First-principles data

DFT (PBE) gives WC-type NbN [P-6m2] an average volume per atom of 11 Å3/atom. In experiments on it, the volume is 10.44 Å³/atom (diffraction). DFT (r2SCAN) gives a neutral Mg monovacancy in orthorhombic Mg2HgZnO4 [Amm2] (32-atom cell, from the pure elements) a defect formation enthalpy ΔHf of 8.1 eV. HSE06@PBE predicts that triclinic K3Na3B2S6 [P-1] has a calculated largest eigenvalue gap in the neighborhood of the Fermi level of 3.764 eV and a calculated energy of the lowest unoccupied state relative to the highest occupied state of 3.764 eV. DFT (r2SCAN) predicts that Hf substituting for Ta in hexagonal TaMnFe4 [P63mc] (25% Hf) has a D(E) averaged from about 0.4 eV below to about 0.4 eV above EF of 0.507 states/eV per atom, a spin polarisation of the electronic states near the Fermi level of -3.99 %, a cell spin magnetic moment of 47.51 Bohr magnetons and a maximum local spin moment of 3.570 Bohr magnetons. PBE+rVV10L gives Co on a lattice site in hexagonal osmium [P63/mmc] (1 in 36) (remark: doubtful: it includes the strain energy of another functional's geometry) a ΔE_sub of 0.4 eV. DFT (LDA) predicts that the B20 nickel monosilicide(001) surface (4.5 Å film) has a WF of 4.8 eV. When NiSi (Pnma) is measured, the work function is 4.84 eV (approximate value). HSE06@PBE gives the monoclinic aluminium tantalate(001) surface [P2/c] (9.9 Å film) a calculated minimum vertical band gap of 4.825 eV. DFT (PBEsol) gives a neutral Zn monovacancy (site 2 of 2) in hexagonal CdZn2Se3 [P63mc] (48-atom cell) a mean outward relaxation of the nearest neighbours around the defect of -0.093 angstrom and a displacement d_max of the most displaced host atom of 0.221 angstrom. DFT (r2SCAN) predicts that the (11-20) surface of O3-NaCoO2 [R-3m] (10.1 Å film) has an IP of 3.6 eV. EAM (force field) gives the tetragonal Fe4Ni(110) surface [I4/m] (4.4 Å film) a surface energy of 1.8 J/m². DFT (LDA) predicts that rhombohedral SnZnSe2 [R3m] has a lowest zone-centre optic mode frequency (negative when imaginary) of 38.43 cm^-1. DFT (PBEsol) predicts that monoclinic In2GaAl2P5 [Cm] has a polycrystalline P-wave velocity of 5.888 km/s, a S-wave velocity of the polycrystalline material of 3.272 km/s and a Debye temperature from elastic wave velocities of 386.1 K.